We ran PBEsol on SrCaHf$_{2}$O$_{6}$ in Pmm2 and found that its formation energy per atom is -3.43 eV atom⁻¹.

When TiVGe$_{4}$ in F222 is calculated with SCAN, the N(E) within ~0.2 eV of E$_{F}$ is 0.432 states/eV per atom.

When ZrNbO$_{4}$ in P2$_{1}$2$_{1}$2 is calculated with SevenNet-l3i5 (machine-learned potential), the formation energy per atom is -2.81 eV atom⁻¹.

We ran r²SCAN on SrInVO4 in I4mm (at 2.5 GPa) (remark: doubtful: the cells may be in different spin or electronic states, so their differences needn't come from the stated change) and found that its volume strain ε$_{V}$ is -2.257 %.

We ran PBE on TiPtSi in Pnma (-2.4% equibiaxial strain in (100)) and found that its mean atomic volume is 14.6 Å³/atom.

We ran PBE on Nd$_{2}$Fe$_{15}$Co$_{2}$ in R$\bar{3}$m and found that its formation energy per atom is 0.05 eV atom⁻¹.

When GeTiO$_{3}$ in R$\bar{3}$ is calculated with vdW-DF2, the effective mass of electrons is 1.55 mₑ.

When paraelectric LiNbO$_{3}$ (pressure: 12 GPa) is calculated with HSE06@PBE, the calculated VBM–CBM gap is 4.69 eV. In the lab, LiNbO3 (R3c) at ambient pressure shows an optical gap of 3.91 eV (UV absorption edge at an absorption coefficient of 20 cm-1).